Simulation summary

compound; space group; system; theory; volume [Å³/atom]; measured
Ti2MoFe6; P-62m; -; r²SCAN; 13.2; -
ScMoO2; P2/c; -; r²SCAN; 13.3; -
Na2FeI4; Amm2; -; r2SCAN+U+rVV10; 33.9; -
In2AsN; P3; -; r2SCAN+rVV10; 21.3; -
Re4Tc4OsGe; Amm2; -; r²SCAN; 14.4; -
Ag2SiO3; Aem2; -; r²SCAN; 14.0; Ag2SiO3 (P212121): volume 13.35 Å³/atom (diffraction)
ScSbSe2; Pmc21; spin-restricted; r2SCAN+rVV10; 27.5; -
RbSnSb; P63mc; -; r²SCAN; 39.2; -
Ta2Bi2O; P21; -; r2SCAN+rVV10; 23.0; -
FeRu; Pm-3m; -; r²SCAN; 13.0; -
Ca4SnO5; P21/m; -; r²SCAN; 15.1; -
CuAl3O6; R-3; -; r²SCAN; 8.7; -